Computed values

formula & space group & case & method & remark & result & experiment \\
\hline
HfFe4Zr & F-43m & +2% uniaxial strain along [001], other dimensions held & HSE06 hybrid DFT & - & DOS within ~0.2 eV of E$_{F}$ 0.358 states/eV per atom; spin polarization near E$_{F}$ 27.31 %; largest single-site spin moment (m$_{max}$) 2.796 Bohr magnetons & - \\
Ba$_{5}$Sb$_{2}$OTe & P4/mmm & using the Ba$_{5}$Sb$_{2}$OSe cell parameters & MVS & - & theoretical direct band gap 1.114 eV & - \\
Cs2KRbTe6 & Cm & - & r2SCAN meta-GGA & - & modulus of rigidity (Hill average) 7.26 GPa; E$_{Hill}$ 18.30 GPa; ν$_{H}$ 0.259; polycrystalline longitudinal elastic wave velocity v$_{l}$ 2.257 km/s; speed of sound (shear waves, polycrystal) 1.286 km/s & - \\
C$_{4}$H$_{6}$N$_{2}$S$_{2}$Pb & Pmmn & - & rVV10 & - & lowest q = 0 optical phonon frequency ν$_{opt}$ (minus sign if imaginary) 37.74 cm⁻¹ & - \\
NaLi$_{2}$AcBi$_{2}$ & P$\bar{3}$m1 & - & HSE06 hybrid DFT & - & theoretical direct band gap 1.365 eV & - \\
Cd$_{4}$HgSTe$_{4}$ & Cm & - & PET-OMAD-S (machine-learned potential) & - & bulk modulus B$_{0}$ 43 GPa & - \\
Ag4Co & Ibam & - & PET-OMat-S (machine-learned potential) & - & formation energy from the elements 0.2 eV per atom & - \\
delafossite LaCuO2 & R-3m & +1.5% biaxial strain in the (11-20) plane & PET-MAD-S 1.6+D3(BJ) (machine-learned potential) & - & strain energy per atom 4.651 meV per atom; mean in-plane normal stress in the tension-positive convention 2.732 GPa & - \\
Zr$_{2}$NbReS$_{8}$ & Imm2 & ε_[001] = -0.75%, uniaxial & r2SCAN+D3(BJ) & - & atomic volume 20 A^3/atom & - \\
manganese(II) telluride (MnTe) & P4$_{2}$/mnm & - & DFT (PBEsol) & not the ground state & atomic volume 32 A^3/atom & MnTe (P63/mmc): volume = 26.62 Å³/atom (diffraction) \\
Ga$_{7}$P$_{6}$Sb & R3m & - & r2SCAN meta-GGA & - & unit cell dimension a 3.921 Å; cell length c 67.41 Å; mass density 4.416 g/cm³; average nearest-neighbor distance 2.374 Å & - \\
L21 TaCo$_{2}$Al & - & - & DFT-LDA & - & formation energy from the elements -0.5 eV per atom & - \\
KInMo2O8 & P-3m1 & - & DFT-LDA & doubtful & direction-averaged hole mass m$_{h}$ (harmonic mean) 2.916 m₀ & - \\
Cr$_{3}$FeCo$_{4}$ & P2$_{1}$/m & - & DFT (PBEsol) & - & DOS within ~0.4 eV of E$_{F}$ 1.075 states/eV per atom; ΔE vs. Fmm2 order 0.758 meV per atom & - \\
NiIn5 & I4/mcm & -0.75% biaxial strain in the (001) plane & DFT (PBEsol) & - & atomic volume 21 A^3/atom & - \\
NaLiNb2Se4 & P-3m1 & - & PET-OMat-S (machine-learned potential) & - & modulus of rigidity (Hill average) 39.58 GPa; E$_{Hill}$ 98.87 GPa; C11 135.1 GPa; C12 53.66 GPa; C13 29.90 GPa; C33 104.2 GPa & - \\
Fe2Pt6CuAg & Cm & - & rSCAN & doubtful: it includes the strain energy of another functional's geometry & formation energy from the elements -0.2 eV per atom & - \\
α-CsReO4 & I41/amd & at 2 GPa & DFT (PBEsol) & - & theoretical direct band gap 4.345 eV & - \\
CdHg3S2TeSe & Imm2 & Imm2 order with 100% unlike pairs & r2SCAN meta-GGA & - & atomic volume 29 A^3/atom & - \\
LiScBi2O6 & R3 & - & HSE06 hybrid DFT & - & atomic volume 14 A^3/atom & - \\
BaSrPt$_{2}$O$_{6}$ & P3m1 & - & r2SCAN meta-GGA & - & m$_{e}$* 2.50 m₀ & - \\
CoCu$_{8}$ & I4/mmm & - & EAM (force field) & - & atomic volume 12 A^3/atom & - \\
BaCr$_{2}$O$_{5}$ & Pmmn & - & HISS & - & net magnetization 0.0 μB/atom & - \\
Co4NiVS8 & R3m & - & OFR2 & - & net magnetization 0.2 μB/atom & - \\
Cr$_{2}$ZnGa & I4/mmm & - & r2SCAN meta-GGA & doubtful: it includes the strain energy of another functional's geometry & formation energy from the elements 0.1 eV per atom & - \\
C$_{10}$H$_{8}$Cl$_{2}$F$_{2}$N$_{2}$Pt & P$\bar{1}$ & pressure: 0.5 GPa & r2SCAN+rVV10 & - & theoretical VBM–CBM gap 2.6 eV & - \\
Li$_{2}$CdSiS$_{2}$Se$_{2}$ & C2 & - & mBJ & - & theoretical VBM–CBM gap 3.3 eV & - \\
C17H15NO4 & P1 & +2% biaxial strain in the (001) plane, other dimensions held & r2SCAN+D3(BJ) & - & mean in-plane normal stress in the tension-positive convention 0.415 GPa & - \\
ZrPdSi & P$\bar{6}$2m & - & r2SCAN meta-GGA & - & formation energy from the elements -1.0 eV per atom & - \\
Sc$_{2}$GeO$_{4}$ & Fd$\bar{3}$m & pressure: 12 GPa & HSE06 hybrid DFT & - & theoretical direct band gap 3.358 eV & - \\
Ta$_{2}$Co$_{2}$SiGe & Pm & - & r2SCAN meta-GGA & - & mass density 11.35 g/cm³; average nearest-neighbor distance 2.384 Å; unit cell dimension a 4.153 Å; b 3.347 Å; cell length c 6.224 Å; interaxial angle β in the conventional cell 101.0 degrees & - \\
Mg$_{2}$PbHg$_{4}$Se$_{7}$ & R3m & - & TASK & - & theoretical VBM–CBM gap 0.6 eV & - \\